First-principles data

Mo4S3Te5 (P3m1) | rVV10 | theoretical bandgap energy 0.00 eV
rock-salt rubidium fluoride | PBE0 | theoretical bandgap energy 8.21 eV; vs observed: optical gap = 9.5 eV (lowest absorption peak)
platinum monosulfide (PtS) (P42/mmc), biaxially strained by +2% in the (001) plane | PW91 | theoretical bandgap energy 0.41 eV; vs observed: PtS (tetragonal, B17, P42/mmc): band gap = 0.64 eV (polycrystal, thermal gap, p-type)
potassium chloride (KCl), pressurized to 1 GPa | GW (G0W0 from LDA) | theoretical bandgap energy 8.26 eV; vs observed: KCl (rock-salt, Fm-3m) at ambient pressure: band gap = 8.5 eV (approximate)
Pt8PI (P-4) | HSE06 | theoretical bandgap energy 0.00 eV
MgZnAl4O8 (F-43m), +1.5% biaxial strain in the (111) plane | HSE06@PBE | theoretical bandgap energy 6.05 eV
ordered MoS1.5Se0.5, 2D slab | HSE06@PBE | theoretical bandgap energy 2.30 eV
ordered Sn0.2Si0.8 (R3m), biaxially strained by +1.5% in the (0001) plane | HSEsol | theoretical bandgap energy 0.65 eV
LaB6 (Pm-3m), -3% biaxial strain in the (111) plane | PBEsol+D3(BJ) | theoretical bandgap energy 0.00 eV
BaAlBO3F2 (P-62c), biaxially strained by -1.5% in the (0001) plane | PBE0@PBE | theoretical bandgap energy 9.13 eV; vs observed: unstrained BaAlBO3F2 (P-62c): optical gap = 7.52 eV (UV absorption edge)
TaCo6Ge6 (P6/mmm), -2% uniaxial strain along [1-100] | PBE | theoretical bandgap energy 0.00 eV
PbMgCdSn2S5 (Fmm2), I4mm atomic arrangement with 0% mixed pairs | PBEsol (remark: doubtful: the gap is so narrow that the bands may be crossed or inverted) | theoretical bandgap energy 0.10 eV
CuTaO3 (R-3c) | vdW-DF-C09 | theoretical bandgap energy 0.79 eV; vs observed: band gap = 2.23 eV (powder, diffuse reflectance)
orthorhombic perovskite barium titanium oxide, +3% strain applied along the [010] axis | GW (G0W0 from PBE) | theoretical bandgap energy 4.03 eV; vs observed: unstrained BaTiO3 (tetragonal perovskite): band gap = 3.2 eV (approximate value)
Mn2PtNi (Pmmm) | PW91 (remark: doubtful) | theoretical bandgap energy 0.00 eV
zinc-blende CuCl (F-43m) | HSE06 | theoretical bandgap energy 2.40 eV; vs observed: band gap = 3.4 eV (0 K)
Hg6Si2O7 (C2/m), +1.6% uniaxial strain along [100] | HSE06@PBE | theoretical bandgap energy 1.94 eV
ordered Ge0.625Si0.375 (P3m1), biaxially strained by +1.5% in the (0001) plane | PBE (remark: doubtful: the gap is so narrow that the bands may be crossed or inverted) | theoretical bandgap energy 0.11 eV
InAl2Sb2As (P3m1) | revPBE+D3(BJ) | theoretical bandgap energy 0.48 eV
3R-tungsten disulphide, +1.6% strain applied along the [11-20] axis | PBE+D3(BJ) | theoretical bandgap energy 0.91 eV; vs observed: unstrained WS2 (3R, R3m): optical gap = 2.07 eV
WMoS2Se2 (Pm), ε_biax = +2% in the (001) plane, all other strains zero | HSE06 | theoretical bandgap energy 1.07 eV; vs observed: WMoS2Se2 (alloy, P63/mmc): optical gap = 1.74 eV (nanostructure, UV-Vis absorbance)
Fe6PdNi (P4/mmm), biaxially strained by -4.5% in the (001) plane | r2SCAN | theoretical bandgap energy 0.00 eV
gallium sesquisulfide (Ga2S3) (Imm2), pressurized to 4 GPa | GW (G0W0 from PBE) | theoretical bandgap energy 2.79 eV; vs observed: Ga2S3 (Cc) at ambient pressure: band gap = 3.2 eV
ordered Si0.5Ge0.125Sn0.375 (Cm), biaxially strained by -4.5% in the (001) plane | r2SCAN | theoretical bandgap energy 0.00 eV